{"formula": "Sr2SnO4", "sg": "Pbam", "case": "neutral Sn vacancy, 28-atom cell", "xc": "evGW@r²SCAN", "remark": "doubtful", "calculated width of the largest electronic gap close to E_F [eV]": 2.343, "measured": "undoped Sr2SnO4 (Cmce): optical gap = 4.6 eV (roughly, at an unstated temperature, by optical absorption)"}
{"formula": "fergusonite LuTaO4", "sg": "No. 15", "case": "Pt_Ta, 1 out of 4", "xc": "AM05", "calculated width of the largest electronic gap close to E_F [eV]": 1.635, "calculated E_LUMO − E_HOMO [eV]": 0.157}
{"formula": "Pt3 S5 Se5 Zr2", "sg": "No. 156", "case": "Se_i (q = 0), 45-atom supercell", "xc": "HSE06+D3(BJ)", "calculated width of the largest electronic gap close to E_F [eV]": 0.473, "calculated E_LUMO − E_HOMO [eV]": 0.473}
{"formula": "tin platinum oxide SnPtO4", "sg": "No. 10", "case": "Sb_Sn, 1 out of 4", "xc": "HSE06", "calculated width of the largest electronic gap close to E_F [eV]": 0.798, "calculated E_LUMO − E_HOMO [eV]": 0.000}
{"formula": "ordered InSe0.75S0.25", "sg": "No. 44", "case": "As_Se (site 1 of 3), 1 out of 12", "xc": "HSE06+D3(BJ)", "calculated width of the largest electronic gap close to E_F [eV]": 0.808, "calculated E_LUMO − E_HOMO [eV]": 0.000}
{"formula": "barium copper oxide BaCu2O2", "sg": "No. 141", "case": "Re_Cu, Re doping level: 12.5%", "xc": "HSE06", "calculated width of the largest electronic gap close to E_F [eV]": 1.210, "calculated E_LUMO − E_HOMO [eV]": 1.210}
{"formula": "cubic BaF2", "sg": "No. 225", "case": "He_i (q = 0), 24-atom supercell", "xc": "r²SCAN+D4", "calculated width of the largest electronic gap close to E_F [eV]": 7.510, "calculated E_LUMO − E_HOMO [eV]": 7.510, "measured": "undoped BaF2 (Fm-3m): band gap = 10.59 eV"}
{"formula": "ordered GeS1.5Se0.5", "sg": "No. 8", "xc": "HSE06+D3(BJ)", "calculated width of the largest electronic gap close to E_F [eV]": 2.719, "calculated E_LUMO − E_HOMO [eV]": 2.719}
{"formula": "O6 Ra2 Sb1 Sc1", "sg": "No. 225", "xc": "PBEsol", "calculated width of the largest electronic gap close to E_F [eV]": 3.282, "calculated E_LUMO − E_HOMO [eV]": 3.282}
{"formula": "magnesium vanadium hafnium oxide MgV2HfO6", "sg": "No. 146", "case": "Ta_Hf, 1 out of 4", "xc": "PBEsol", "calculated width of the largest electronic gap close to E_F [eV]": 0.234, "calculated E_LUMO − E_HOMO [eV]": 0.000}
{"formula": "Ge1 In2 Ni1 O6", "sg": "No. 146", "case": "Ge_Ni (q = 0), 40-atom supercell", "xc": "HISS", "remark": "doubtful", "calculated width of the largest electronic gap close to E_F [eV]": 2.426}
{"formula": "S2 Sc2 Se1", "sg": "No. 71", "xc": "B1WC", "calculated width of the largest electronic gap close to E_F [eV]": 2.270, "calculated E_LUMO − E_HOMO [eV]": 2.270}
{"formula": "magnesium lead selenide Mg2Pb5Se7", "sg": "No. 2", "case": "V_Se (q = 0) (site 4 of 4), 28-atom supercell", "xc": "optB88-vdW", "calculated width of the largest electronic gap close to E_F [eV]": 0.385, "calculated E_LUMO − E_HOMO [eV]": 0.385}
{"formula": "Al2 In3 N1 P4", "sg": "No. 8", "case": "H_i (q = 0), 30-atom supercell", "xc": "r²SCANh", "calculated width of the largest electronic gap close to E_F [eV]": 0.519, "calculated E_LUMO − E_HOMO [eV]": 0.512, "total magnetization of the cell [μ_B]": 0.999, "maximum local spin moment [μ_B]": 0.216}
{"formula": "indium gallium aluminum arsenide InGaAl3As5", "sg": "No. 8", "case": "Cu_i (q = 0), 30-atom supercell", "xc": "SG4", "calculated width of the largest electronic gap close to E_F [eV]": 0.905, "calculated E_LUMO − E_HOMO [eV]": 0.000}
{"formula": "wurtsalt ZnZrN2", "case": "Ge_N (6-fold site), 1 out of 18", "xc": "MS-B86bl", "remark": "doubtful", "calculated width of the largest electronic gap close to E_F [eV]": 0.811}
{"formula": "PbGeP2O8", "sg": "C2/c", "xc": "DD-RSH-CAM", "calculated width of the largest electronic gap close to E_F [eV]": 7.709, "calculated E_LUMO − E_HOMO [eV]": 7.709}
{"formula": "orthorhombic GeS", "sg": "Pnma", "xc": "r²SCAN+rVV10", "calculated width of the largest electronic gap close to E_F [eV]": 1.276, "calculated E_LUMO − E_HOMO [eV]": 1.276, "measured": "band gap = 1.74 eV (orthorhombic, 4.2 K)"}
{"formula": "thorium nitride Th3N4", "sg": "No. 166", "case": "V_Th (q = 0) (6-fold site), 28-atom supercell", "xc": "HSE06", "remark": "doubtful", "calculated width of the largest electronic gap close to E_F [eV]": 1.486, "total magnetization of the cell [μ_B]": 4, "maximum local spin moment [μ_B]": 0.289, "measured": "undoped Th3N4 (R-3m): band gap = 1.7 eV"}
{"formula": "sodium lanthanum tungsten oxide Na5LaW4O16", "sg": "No. 88", "xc": "HSE06", "calculated width of the largest electronic gap close to E_F [eV]": 6.475, "calculated E_LUMO − E_HOMO [eV]": 6.475}
{"formula": "As2 Ga1 In2 P1", "sg": "No. 1", "case": "V_Ga (q = 0), 36-atom supercell", "xc": "HSE06", "calculated width of the largest electronic gap close to E_F [eV]": 0.791, "calculated E_LUMO − E_HOMO [eV]": 0.000}
{"formula": "ordered Cd0.6Hg0.4Te", "sg": "No. 8", "xc": "GW (G0W0 from r²SCAN)", "calculated width of the largest electronic gap close to E_F [eV]": 0.608, "calculated E_LUMO − E_HOMO [eV]": 0.608}
{"formula": "barium niobium oxide BaNb2O6", "sg": "No. 12", "case": "Ba_i (q = 0), 27-atom supercell", "xc": "r²SCAN+D3(BJ)", "calculated width of the largest electronic gap close to E_F [eV]": 2.479, "calculated E_LUMO − E_HOMO [eV]": 0.840, "measured": "undoped BaNb2O6 (C2221): band gap = 3.84 eV (powder, diffuse reflectance)"}
{"formula": "Mg3 S2 Se5 Zn4", "sg": "No. 160", "case": "S_i (q = 0), 42-atom supercell", "xc": "HSE12s", "calculated width of the largest electronic gap close to E_F [eV]": 2.805, "calculated E_LUMO − E_HOMO [eV]": 2.805}
{"formula": "indium aluminum phosphide In6AlP7", "sg": "No. 160", "case": "Pb_In (site 2 of 6), 1 out of 18", "xc": "HSE06", "calculated width of the largest electronic gap close to E_F [eV]": 0.798, "calculated E_LUMO − E_HOMO [eV]": 0.000}
{"formula": "ZnTe", "sg": "P6422", "case": "Co substituting for Zn, 1 in 12", "xc": "HSE06", "calculated width of the largest electronic gap close to E_F [eV]": 1.346, "calculated E_LUMO − E_HOMO [eV]": 1.346, "total magnetization of the cell [μ_B]": 3, "maximum local spin moment [μ_B]": 2.573, "measured": "undoped ZnTe (zincblende, F-43m): band gap = 2.28 eV (300 K)"}
{"formula": "hexagonal CrSi2", "xc": "HSE06", "calculated width of the largest electronic gap close to E_F [eV]": 1.411, "calculated E_LUMO − E_HOMO [eV]": 1.411, "measured": "band gap = 0.35 eV (C40, thermal gap, resistivity and Hall effect)"}
{"formula": "beta-InSe", "case": "Ti_In, 1 out of 16", "xc": "r²SCAN+D3(BJ)", "calculated width of the largest electronic gap close to E_F [eV]": 0.486, "calculated E_LUMO − E_HOMO [eV]": 0.000, "measured": "undoped InSe (P63/mmc): band gap = 1.34 eV (12 K, photoluminescence)"}
{"formula": "ZrSn4S2Se8", "sg": "P3m1", "xc": "SCAN+rVV10", "calculated width of the largest electronic gap close to E_F [eV]": 0.814, "calculated E_LUMO − E_HOMO [eV]": 0.814}
{"formula": "kesterite-type Cu2ZnSnSe4", "case": "Zr_Cu (site 2 of 2), 1 out of 10", "xc": "HSE06", "calculated width of the largest electronic gap close to E_F [eV]": 0.488, "calculated E_LUMO − E_HOMO [eV]": 0.000, "measured": "undoped Cu2ZnSnSe4 (tetragonal, I-4): band gap = 1.0 eV"}
{"formula": "zirconium iodide ZrI4", "sg": "No. 15", "xc": "HSE06+D3(BJ)", "calculated width of the largest electronic gap close to E_F [eV]": 2.659, "calculated E_LUMO − E_HOMO [eV]": 2.659}
{"formula": "orthorhombic Cu2ZnSiS4", "case": "In_Si, 1 out of 4", "xc": "LDA", "calculated width of the largest electronic gap close to E_F [eV]": 1.106, "calculated E_LUMO − E_HOMO [eV]": 0.000, "measured": "undoped Cu2ZnSiS4 (orthorhombic, wurtzite-derived, Pmn21): band gap = 3.04 eV"}